Simulation summary

## VFe3 (space group Pm-3m)
SCAN results
remark: doubtful
computed bandgap energy: 0.00 eV

## InAgCu4 (space group Cmmm)
rev-vdW-DF2 results
DOS within ~0.2 eV of EF: 0.316 states/eV per atom

## BaSrTi2N4 (space group I-4)
r2SCAN results
direction-averaged optical dielectric constant: 6.657
directionally averaged long-wavelength refractive index: 2.580
birefringence n∥ − n⊥ relative to the optic axis: -0.113

## SnCu4 (space group I4/m), (001) biaxial strain, ε = -0.8%
mBEEF results
computed bandgap energy: 0.00 eV

## Sc2RuSn (space group P4/mmm)
PBEsol+DMFT results
max. long-lived d moment (PM state): 0.050 μB
maximum instantaneous local moment of a d shell: 1.456 μB
quasiparticle mass enhancement: 1.042

## MoCoP (space group P-62m)
HSE06 results
DOS within ~0.2 eV of EF: 0.246 states/eV per atom

## AgRbTe (space group P-6m2)
r2SCAN results
lowest zone-center optical phonon frequency (negative if imaginary): 62.68 cm^-1
isotropic average of the lattice thermal conductivity tensor at 300 K: 1.425 W/(m K)
κ_lat ⊥ c at 300 K: 1.764 W/(m K)
c-axis lattice thermal conductivity at 300 K: 0.746 W/(m K)
average lattice thermal conductivity of the isotopically pure crystal at 300 K: 1.437 W/(m K)

## AgLaO (space group P4/nmm)
SevenNet-0 (machine-learned potential) results
atomic volume: 22.1 Å³/atom

## AlGaCdSTe3 (space group P1)
r2SCAN results
conduction-band effective mass: 0.20 m₀

## HgZnSeTe (space group Cm)
WC results
remark: doubtful: it includes the strain energy of another functional's geometry
formation enthalpy: -0.24 eV per atom

## PtS2 (space group P6_3mc)
r²SCAN+D3(BJ) results
remark: without LO-TO splitting
highest phonon wavenumber at q = 0 (without LO–TO splitting): 348 cm^-1
experimental value: PtS2 (P-3m1): highest zone-centre phonon = 343 cm⁻¹ (film, Raman)

## PtCo2Ti (space group P4/mmm), (001) biaxial strain, ε = -0.75%
LDA (VWN) results
computed bandgap energy: 0.00 eV

## A15 IrV3 (space group Pm-3n), (111) biaxial strain, ε = +2.4%
HSE06 results
lowest zone-center optical phonon frequency (negative if imaginary): 141.1 cm^-1

## InSr3O (space group Pm-3m), (001) biaxial strain, ε = +1%
r2SCAN results
remark: without LO-TO splitting
highest phonon wavenumber at q = 0 (without LO–TO splitting): 253 cm^-1

## In2ZrY (space group Fm-3m)
r2SCAN results
DOS within ~0.2 eV of EF: 1.136 states/eV per atom
average electron speed at the Fermi level: 3.068 10⁵ m/s
unscreened plasma energy averaged over polarisation directions: 4.324 eV
(ρλ)_avg over directions: 11.87 10⁻¹⁶ Ω m²

## SnIrTe4 (space group C2/m)
PBEsol results
compression modulus: 51 GPa

## Al2BAs3 (space group P3m1), P = 1.5 GPa
PBEsol results
atomic volume: 19.5 Å³/atom

## CoPtO2 delafossite, +2.4% biaxial strain in (0001), no Poisson relaxation
vdW-DF-cx results
average electron speed at the Fermi level: 5.425 10⁵ m/s
elastic strain energy: 17.82 meV atom⁻¹
direction-averaged in-plane stress σip (positive for tension): 11.44 GPa

## AlCu2Sr2 (space group Immm)
r2SCAN results
atomic volume: 25.0 Å³/atom

## Cu2BaS2 (space group I4_1/amd), (001) biaxial strain, ε = -1%
r2SCAN results
a-axis lattice constant: 6.332 angstrom
unit-cell edge length c: 12.30 angstrom
ρ: 4.425 g/cm^3
nearest-neighbor distance averaged over all atoms: 2.346 angstrom
smallest first-neighbour distance of copper: 2.140 angstrom
maximum first-shell Cu–neighbour separation r_max: 2.140 angstrom

## HfAl5 (space group Cmmm), -1% uniaxial strain along [001]
PBEsol results
DOS within ~0.2 eV of EF: 0.517 states/eV per atom
elastic strain energy: 0.543 meV atom⁻¹
σ (uniaxial, tension positive): -1.293 GPa

## InLiMg2Se4 (space group Cm)
PET-MAD-S 1.6 (machine-learned potential) results
compression modulus: 40 GPa

## Ga3In3Y2N8 (space group P3m1)
PBEsol results
compression modulus: 139 GPa

## alpha-SnS, (010) biaxial strain, ε = +1.2%
PBEsol results
remark: doubtful: it relaxed to a cell whose proportions differ from the given one's by over 8%
elastic strain energy: 1.244 meV atom⁻¹
direction-averaged in-plane stress σip (positive for tension): 0.684 GPa

## Ir5Pt (space group Cmmm), +2% biaxial strain in the (001) plane
vdW-DF2 results
DOS within ~0.2 eV of EF: 1.343 states/eV per atom
elastic strain energy: 15.41 meV atom⁻¹
direction-averaged in-plane stress σip (positive for tension): 7.366 GPa

## Al2FeMnYC (space group Pmmm)
PBEsol results
DOS within ~0.4 eV of EF: 0.648 states/eV per atom
spin polarization ratio near the Fermi energy: -22.31 %
maximum zone-centre phonon frequency ω_max of the modelled cell: 597.9 cm^-1
maximum spin magnetic moment on a single atom: 0.401 μB

## Bi2Sn2Te5 (space group P-3m1)
mBEEF results
directionally averaged hole effective mass (harmonic mean): 0.171 m₀

## Ta5Rh (space group C2/m)
PET-OMat-S (machine-learned potential) results
Voigt–Reuss–Hill shear modulus: 69.80 GPa
E_VRH: 188.2 GPa
Poisson's ratio (Hill): 0.348
polycrystalline longitudinal sound velocity: 4.339 km s⁻¹
polycrystalline shear wave velocity: 2.092 km s⁻¹
θD from the mean sound velocity: 269.8 K

## CoIrRuNb (space group Pmmm), P = 4.5 GPa
PET-OMat-S (machine-learned potential) results
remark: without LO-TO splitting
highest phonon wavenumber at q = 0 (without LO–TO splitting): 214 cm^-1

## Ni2Si3 (space group P63/mmc)
LDA results
DOS within ~0.2 eV of EF: 0.271 states/eV per atom

## Al2CuCo3 (space group P4mm), (001) biaxial strain, ε = +3%
PBEsol+DMFT results
max. long-lived d moment (PM state): 0.674 μB
maximum instantaneous local moment of a d shell: 1.510 μB
quasiparticle mass enhancement: 2.150

## Zn2Be2Te3S (space group Pm)
SG4 results
remark: doubtful
direction-averaged optical dielectric constant: 8.072
directionally averaged long-wavelength refractive index: 2.841